First-principles data

Crystal  Symmetry  System  Theory  Result  experimental value
Ga3PO7  R3m  +1% isotropic strain within the (0001) plane  DFT (PBE)  length of lattice vector a 8.105 Å; lattice constant c 6.760 Å; crystallographic density Dx 4.561 g/cc; avg. NN distance rNN 1.738 Å; minimum distance from O to its nearest neighbors 1.530 Å; distance from O to its farthest first-shell neighbor 1.925 Å  unstrained Ga3PO7 (R3m): a = 7.897, c = 6.757 Å (single crystal, 293 K, single-crystal X-ray diffraction); unstrained Ga3PO7 (trigonal, R3m): density = 4.843 g/cm³ (calculated from X-ray cell)
TaNb3As2Bi2  Pmm2  +1.5% strain applied along the [001] axis  DFT (PBEsol)  length of lattice vector a 3.560 Å; b-axis lattice constant 3.582 Å; lattice constant c 12.48 Å; crystallographic density Dx 10.72 g/cc; avg. NN distance rNN 2.693 Å; minimum distance from Nb to its nearest neighbors 2.634 Å  -